Computed values

Task: estimate the hybrid DFT (HSE06) result for KGeO3 (No. 99).
Answer: lowest Γ-point phonon frequency excluding acoustic modes (imaginary reported as negative) 118.7 cm-1

Q: What does DFT (r2SCAN) give for platinum digermanide (No. 58) (biaxially strained by +2% in the (001) plane)?
A: The cell length a is 5.879 Å, the cell parameter along the b axis is 6.357 Å, the unit cell dimension c is 2.893 Å, the density ρ is 10.45 g cm⁻³, the mean nearest-neighbour distance is 2.540 Å and the shortest Ge–neighbor distance in the first coordination shell is 2.533 Å.
Experimentally, PtGe2 (Pnnm) has a = 5.779, b = 6.197, c = 2.914 Å (diffraction, on the paper's own axes).

Task: estimate the PET-OMAD-S (machine-learned potential) result for AlTi4Ge (No. 97).
Answer: volume 16.1 Å^3/atom

Q: What does WC give for Ta2TiC2 (No. 71)?
A: The N(E) within ~0.2 eV of E_F is 0.490 states/eV per atom.

Q: What does hybrid DFT (HSE06) give for AlGa3PN3 (No. 6) (-1.6% strain applied along the [100] axis)?
A: The volume is 13.0 Å^3/atom.

Task: estimate the hybrid DFT (HSE06) result for RbCl2 (No. 139).
Answer: calculated lowest direct band-gap energy E_dir 3.540 eV

Q: What does DFT (r2SCAN) give for Ba5Sb2OTe (No. 123)?
A: The lowest Γ-point phonon frequency excluding acoustic modes (imaginary reported as negative) is -32.41 cm-1.

Q: What does hybrid DFT (HSE06) give for K2GaAlO4 (I-4) (remark: without LO-TO splitting)?
A: The highest phonon wavenumber at q = 0 (without LO–TO splitting) is 828 cm-1.

Task: estimate the hybrid DFT (HSE06) result for SrPt3O6 (Cmmm).
Answer: calculated lowest direct band-gap energy E_dir 0.885 eV

Q: What does DFT (PBEsol) give for Co2SbAsS2 (No. 4) (+3% strain applied along the [001] axis)?
A: The lowest Γ-point phonon frequency excluding acoustic modes (imaginary reported as negative) is 120.9 cm-1.

Q: What does DFT (r2SCAN) give for Au2SrO2 (No. 141)?
A: The conduction-band effective mass is 0.15 m_e.

Task: estimate the PET-OMat-S (machine-learned potential) result for MgHg3SeTe3 (R3m) (+1.6% biaxial strain in the (0001) plane) (remark: without LO-TO splitting).
Answer: highest phonon wavenumber at q = 0 (without LO–TO splitting) 243 cm-1

Task: estimate the PET-OMat-S (machine-learned potential) result for Ga6AuLa (No. 123).
Answer: lowest Γ-point phonon frequency excluding acoustic modes (imaginary reported as negative) 45.52 cm-1

Q: What does SevenNet-l3i5 (machine-learned potential) give for ordered Mg0.75Hg0.25O (No. 187)?
A: The volume is 13.5 Å^3/atom.

Task: estimate the DFT (PBEsol) result for SrIr2O6 (P-31m) (+5.4% shear strain between [11-20] and [1-100]) (remark: doubtful: the cells may be in different spin or electronic states, so their differences needn't come from the stated change; without LO-TO splitting).
Answer: highest phonon wavenumber at q = 0 (without LO–TO splitting) 655 cm-1

Task: estimate the DFT (r2SCAN) result for Na3Ca3AsSb2 (P-62m).
Answer: maximum phonon frequency at Γ (simulation cell) 230.4 cm-1

Q: What does HLE17 give for silver thioaluminate (No. 166)?
A: The calculated VBM–CBM gap is 2.41 eV.
In experiments on AgAlS2 (I-42d), the band gap is 3.13 eV (single crystal, room-temperature gap).

Task: estimate the DFT (r2SCAN) result for ordered Fe3Sn0.5Si0.5 (No. 123) (remark: doubtful: it relaxed to a cell whose proportions differ from the given one's by over 8%).
Answer: volume 12.6 Å^3/atom

Task: estimate the PET-OMAD-S (machine-learned potential) result for MgY5 (No. 187).
Answer: incompressibility 35 GPa

Task: estimate the GFN1-xTB (tight binding) result for Ge3Si6C (No. 8) (-3% strain applied along the [001] axis).
Answer: volume 20.2 Å^3/atom

Q: What does r²SCAN+SOC give for Zr2Ta3Sc (No. 189)?
A: The calculated VBM–CBM gap is 0.00 eV.

Q: What does PET-MAD-S 1.6 (machine-learned potential) give for In2Ag2MgSr (No. 164)?
A: The incompressibility is 47 GPa.

Task: estimate the hybrid DFT (HSE06) result for Au2InSb (No. 6) (-1.5% strain applied along the [010] axis) (remark: doubtful: it relaxed to a cell whose proportions differ from the given one's by over 8%; without LO-TO splitting).
Answer: highest phonon wavenumber at q = 0 (without LO–TO splitting) 141 cm-1

Q: What does DFT (r2SCAN) give for Ba2SeH2 (No. 139)?
A: The calculated VBM–CBM gap is 2.48 eV.